DFT results

Calculations on KMgAuSe₂ (space group P2/c, #13) with optB88-vdW yield an atomic volume of 27.4 Å³/atom. With SevenNet-0 (machine-learned potential), we obtain for In₃Al₂P₄Sb (space group Imm2, #44) (-1.6% uniaxial strain along [100]) an atomic volume of 25.6 Å³/atom. Calculations on CaZn₄O₅ (space group I4/mmm, #139) with DFT (PBEsol) yield an atomic volume of 10.5 Å³/atom. With optB88-vdW, we obtain for Ir₂In₃ (space group P-3m1, #164) an atomic volume of 20.0 Å³/atom. With r2SCAN meta-GGA, we obtain for Ruddlesden-Popper K₃Zn₂F₇ (+2.4% biaxial strain in the (100) plane) an atomic volume of 14.9 Å³/atom. Experiment gives unstrained K3Zn2F7 (I4/mmm) a volume of 14.60 Å³/atom (diffraction). With AM05, we obtain for LiAgGa₂S₄ (space group I-42m, #121) an atomic volume of 20.4 Å³/atom. With DFT (PBEsol), we obtain for RbAlS₂ (space group C2/c, #15) an atomic volume of 27.8 Å³/atom. Calculations on Ti₃MoSi₂ (space group Fmm2, #42) (+2% uniaxial strain along [010]) with r2SCAN+SOC yield an atomic volume of 15.2 Å³/atom. With DFT (PBEsol), we obtain for TaZnGa₂ (space group P4/mmm, #123) an atomic volume of 15.1 Å³/atom. Calculations on Sr₂MgBN₃ (space group P4/mmm, #123) with PET-OMAD-S (machine-learned potential) yield an atomic volume of 15.5 Å³/atom. Calculations on Al2CO (space group P-4m2) with MACE-MPA-0 (machine-learned potential) yield an atomic volume of 11.3 Å³/atom. Calculations on BaNiBiO₆ (space group P312, #149) with r2SCAN meta-GGA yield an atomic volume of 15.3 Å³/atom. With optB88-vdW, we obtain for LaPdSi (space group P-6m2) an atomic volume of 22.6 Å³/atom. With HSE06 hybrid DFT, we obtain for Cd₄Zn₂Se₂TeS₃ (space group P1, #1) an atomic volume of 26.1 Å³/atom. Calculations on HfGa2Al (space group I4/mmm) with PET-OMat-S (machine-learned potential) yield an atomic volume of 17.3 Å³/atom. With SevenNet-0 (machine-learned potential), we obtain for BaBi₂O₆ (space group P-31m, #162) an atomic volume of 18.1 Å³/atom.